Calculations on Al2O3 (space group Pna21) (-2.4% biaxial strain in the (010) plane) with PET-OMat-S (machine-learned potential) yield a volume per atom of 9.0 Å³ per atom. Measurements on unstrained Al2O3 (Pna21) find a volume of 8.97 Å³/atom (diffraction).
Calculations on MgHgSeTe (space group R3m) with DFT-LDA yield a volume per atom of 29.8 Å³ per atom.
With DFT (PBE), we obtain for rhombohedral InGa₃N₄ (space group #160) a volume per atom of 12.8 Å³ per atom.
Calculations on orthorhombic Cd₂Nb (space group #70) with DFT (PBEsol) (remark: doubtful) yield a volume per atom of 20.5 Å³ per atom.
With CHGNet 0.3.0 (machine-learned potential), we obtain for hexagonal Lu₂MoN₂O₂ (space group #187) (at a pressure of 2.5 GPa) a volume per atom of 13.1 Å³ per atom.
Calculations on MoTi2NbN4 (space group P2/m) with PET-MAD-S 1.6 (machine-learned potential) yield a volume per atom of 9.9 Å³ per atom.
Calculations on tetragonal InGa₂B₂P₅ (space group #119) ((001) biaxial strain, ε = +1%) with PET-OMAD-S (machine-learned potential) yield a volume per atom of 17.4 Å³ per atom.
With WC, we obtain for RhCd2 (space group P4/mmm) (+0.8% biaxial strain in the (001) plane) a volume per atom of 20.5 Å³ per atom.
Calculations on trigonal InB₃N₃As (space group #156) with DFT (PBEsol) yield a volume per atom of 12.0 Å³ per atom.
With PET-MAD-S 1.6 (machine-learned potential), we obtain for rhombohedral Mg₂TiSnO₆ (space group #146) ((10-10) biaxial strain, ε = -1.2%) a volume per atom of 10.6 Å³ per atom.
With DFT (PBE), we obtain for Ag6STeI2 (space group C2) (-1.5% uniaxial strain along [001]) a volume per atom of 26.9 Å³ per atom.
With SevenNet-0 (machine-learned potential), we obtain for KScTi2O6 (space group Amm2) a volume per atom of 12.2 Å³ per atom.
Calculations on trigonal Ga₂SeS (space group #164) with RPBE+D3 yield a volume per atom of 24.0 Å³ per atom.
Calculations on rhombohedral SnGe₄S₂Se₃ (space group #160) ((10-10) biaxial strain, ε = +2%) with DFT (PBE) yield a volume per atom of 24.4 Å³ per atom.
Calculations on orthorhombic Co₃Cu₃Sn₂ (space group #25) with PET-OMat-S (machine-learned potential) yield a volume per atom of 13.5 Å³ per atom.
Calculations on trigonal K₂PdC₂ (space group #164) with PET-OMat-S (machine-learned potential) yield a volume per atom of 24.7 Å³ per atom.